Computed values

## HfZr4Ti3Si8 [Pm]
rev-vdW-DF2 results
calculated band gap: 0.00 eV

## HfZrSiGeO8 [I-4m2], +3% uniaxial strain along [110]
HSE06@PBE results
calculated band gap: 6.59 eV

## Zn₁₀SSe₈Te [Cm], -1% biaxial strain in the (001) plane
PBE0@PBE results
calculated band gap: 2.66 eV

## SiO2 [Fd-3m]
HSE06@PBE results
calculated band gap: 7.21 eV
expt.: SiO2 (amorphous, fused silica): band gap = 9.0 eV (298 K)

## RuSe2 [Pa-3]
LDA results
remark: doubtful: the gap is so narrow that the bands may be crossed or inverted
calculated band gap: 0.12 eV
expt.: band gap = 0.9 eV

## CaZrSi2 [Amm2], -1% biaxial strain in the (001) plane
PBEsol results
calculated band gap: 0.00 eV

## Sn₃GeO₈ [Pmmm], +1.5% shear strain between [001] and [010]
revPBE+D3 results
calculated band gap: 0.39 eV

## Cd₅Se₂Te₃ [Cm]
PW91 results
calculated band gap: 0.36 eV
expt.: CdSe0.4Te0.6 (alloy): band gap = 1.32 eV (minimum of gap versus composition)

## PdAu [Pm3̄m]
WC results
calculated band gap: 0.00 eV

## Sr₂HfSnO₆ [I4/m]
HSE03 results
calculated band gap: 5.29 eV

## lithium orthoantimonate [I4/mmm], +1.6% biaxial strain in the (001) plane
HSEsol results
calculated band gap: 3.43 eV

## ScGaAlN₃ [I4mm], -2% biaxial strain in the (001) plane
revPBE results
calculated band gap: 0.87 eV

## MgZn₃S₂Se₂ [P3m1]
HSE06@PBE results
calculated band gap: 2.44 eV

## Ta₂Mo₂Se₅Te₃ [P3m1]
PBE results
calculated band gap: 0.00 eV

## Hf₂ZrTiO₈ [P4̄m2], +2.4% biaxial strain in the (001) plane
PBE0 results
calculated band gap: 4.34 eV

## Sn₂PtS₄Se₂, sheet
HSE06@PBE results
calculated band gap: 2.13 eV

## Al2Ni [P-3m1]
revPBE results
calculated band gap: 0.00 eV

## Zn₄S₃Se [P3m1], +0.5% biaxial strain in the (11-20) plane
r²SCAN results
calculated band gap: 2.17 eV

## Ge₂SSe [R3̄m]
HSE03 results
remark: doubtful: the step to a band edge, which was taken from another method's bands, may not hold here
calculated band gap: 0.00 eV
expt.: Ge2SSe (alloy, Pnma): band gap = 1.38 eV (polarised absorption and photoreflectance)

## HfTiNb2N4 [P2/m], +1% uniaxial strain along [001]
PBEsol results
calculated band gap: 0.00 eV

## aluminium trichloride [C2/m], -1% biaxial strain in the (001) plane
r2SCAN+rVV10 results
calculated band gap: 5.76 eV

## GaNbO2Se2, sheet
HSE06@PBE results
calculated band gap: 1.84 eV

## GeSiO₄ [I4₁md]
HSE06@PBE results
calculated band gap: 4.99 eV

## Ce₃Ga [Pm3̄m]
r²SCAN results
calculated band gap: 0.00 eV

## AlSb [F-43m], +3% biaxial strain in the (110) plane, other dimensions held
mBJ results
calculated band gap: 1.35 eV
expt.: unstrained AlSb (F-43m): band gap = 1.6 eV (300 K)

## TaNbP₂ [Cc]
PBE results
calculated band gap: 0.00 eV

## Mg₂Cd₄S₃Se₃ [P3m1]
PBEsol results
calculated band gap: 0.98 eV

## Cs₄BiTaF₁₂ [P3̄m1]
PBE results
remark: doubtful
calculated band gap: 3.12 eV

## InAuO [Cmme], at 3 GPa
PBE results
calculated band gap: 0.00 eV

## Sc₂AlGaO₆ [R3̄], at 15 GPa
PBE results
calculated band gap: 4.56 eV

## gallium monotelluride, sheet, -1.2% biaxial strain in its plane
HSE06@PBE results
calculated band gap: 2.22 eV

## MgSnO₂ [P4mm], at 4 GPa
PBE+D3(BJ) results
calculated band gap: 0.90 eV